According to B3PW91, La4YLuO9 (Cm) has a calculated largest spacing between adjacent energy levels near the Fermi level of 5.807 eV and a calculated highest occupied to lowest unoccupied eigenvalue gap of 5.807 eV.
At the HSE06 level, cubic barium boride BaB$_6$ (Pm-3m) shows a calculated largest spacing between adjacent energy levels near the Fermi level of 0.539 eV and a calculated highest occupied to lowest unoccupied eigenvalue gap of 0.539 eV.
At the TASK level, a neutral silicon vacancy defect in tetragonal SnGeSi$_2$O$_8$ (P-4) (48-atom supercell) shows a calculated largest spacing between adjacent energy levels near the Fermi level of 2.200 eV and a calculated highest occupied to lowest unoccupied eigenvalue gap of 1.531 eV.
According to HSE06, a magnesium substitutional on copper in monoclinic strontium copper tantalum sulfide SrCuTaS$_4$ (P2$_1$/m) (1/4 substitution) has a calculated largest spacing between adjacent energy levels near the Fermi level of 1.986 eV, a calculated highest occupied to lowest unoccupied eigenvalue gap of 0.906 eV, a M$_{tot}$ per cell of 1 Bohr magnetons and a largest single-site spin moment (m$_{max}$) of 0.469 Bohr magnetons.
At the HSE06 level, Mg2Pb4S5Se (Pmm2) shows a calculated largest spacing between adjacent energy levels near the Fermi level of 1.081 eV and a calculated highest occupied to lowest unoccupied eigenvalue gap of 1.081 eV.
At the HSE06+D3(BJ) level, a palladium substitutional on indium (site 2 of 2) in gamma-InSe (1/14 substitution) shows a calculated largest spacing between adjacent energy levels near the Fermi level of 0.490 eV, a calculated highest occupied to lowest unoccupied eigenvalue gap of 0.000 eV, a M$_{tot}$ per cell of 1 Bohr magnetons and a largest single-site spin moment (m$_{max}$) of 0.387 Bohr magnetons. When undoped InSe (γ, R3m) is measured, the band gap is 1.25 eV (single crystal, 298 K, PL peak energy, exfoliated multilayer flake about 20 nm thick, photoluminescence).
According to LDA, a neutral selenium vacancy defect in a sheet of VSe$_2$H (48-atom supercell) has a calculated largest spacing between adjacent energy levels near the Fermi level of 0.694 eV and a calculated highest occupied to lowest unoccupied eigenvalue gap of 0.694 eV.
At the HSE06 level, a neutral I vacancy (site 3 of 4) in MoI3 (Pmmn) (32-atom cell) shows a calculated largest spacing between adjacent energy levels near the Fermi level of 1.326 eV, a calculated highest occupied to lowest unoccupied eigenvalue gap of 1.326 eV, a M$_{tot}$ per cell of 1 Bohr magnetons and a largest single-site spin moment (m$_{max}$) of 2.676 Bohr magnetons.
At the optB86b-vdW level, ZnAl2O4 spinel (Fd-3m) shows a calculated largest spacing between adjacent energy levels near the Fermi level of 4.158 eV and a calculated highest occupied to lowest unoccupied eigenvalue gap of 4.158 eV.
According to r2SCAN0, As substituting for Se (next to 4 Zn) in HgZn2SeTe2 (P3m1) (1 in 6) has a calculated largest spacing between adjacent energy levels near the Fermi level of 1.113 eV and a calculated highest occupied to lowest unoccupied eigenvalue gap of 0.000 eV.
At the HSE06 level, a rhodium substitutional on gallium (site 2 of 2) in hexagonal Ga$_2$S$_3$ (1/12 substitution) shows a calculated largest spacing between adjacent energy levels near the Fermi level of 1.909 eV and a calculated highest occupied to lowest unoccupied eigenvalue gap of 1.909 eV. As measured, undoped Ga2S3 (monoclinic, Cc) has a band gap of 3.05 eV (single crystal, 300 K, thermoreflectance).
At the HSE06 level, a germanium substitutional on phosphorus in rhabdophane-type LaPO$_4$ (1/6 substitution) (remark: doubtful: the run may have ended in a false, metastable or unconverged electronic or spin state) shows a calculated largest spacing between adjacent energy levels near the Fermi level of 6.274 eV and a calculated highest occupied to lowest unoccupied eigenvalue gap of 0.000 eV. When undoped LaPO4 (P21/c) is measured, the band gap is 8.7 eV.
According to HSE06, a neutral Ge vacancy in SnGe3Te4 (R3m) (32-atom cell) has a calculated largest spacing between adjacent energy levels near the Fermi level of 0.442 eV and a calculated highest occupied to lowest unoccupied eigenvalue gap of 0.000 eV.
According to evGW@r2SCAN, Ba3MgTaNbO9 (P3m1) has a calculated largest spacing between adjacent energy levels near the Fermi level of 5.252 eV and a calculated highest occupied to lowest unoccupied eigenvalue gap of 5.252 eV.
According to CAM-B3LYP, a phosphorus substitutional on oxygen (next to 1 Al) in tetragonal calcium aluminum oxide Ca$_3$Al$_2$O$_6$ (I4/mmm) (1/30 substitution) (remark: doubtful: the run may have ended in a false, metastable or unconverged electronic or spin state) has a calculated largest spacing between adjacent energy levels near the Fermi level of 3.954 eV and a calculated highest occupied to lowest unoccupied eigenvalue gap of 0.000 eV.
According to HSE06, tetragonal cesium magnesium thallium fluoride CsMgTlF$_4$ (I4mm) has a calculated largest spacing between adjacent energy levels near the Fermi level of 5.569 eV and a calculated highest occupied to lowest unoccupied eigenvalue gap of 5.569 eV.